r2SCAN+U gives rubidium manganese chromium fluoride (RbMnCrF₆) (space group F4̄3m) a volume of 14.8 Å³ per atom.

Measurements on NaFeO2 (Pna21) find a volume of 13.60 Å³/atom (diffraction). r2SCAN+rVV10 predicts that sodium iron oxide (NaFeO₂) (space group P6₃/mmc) has a volume of 10.5 Å³ per atom.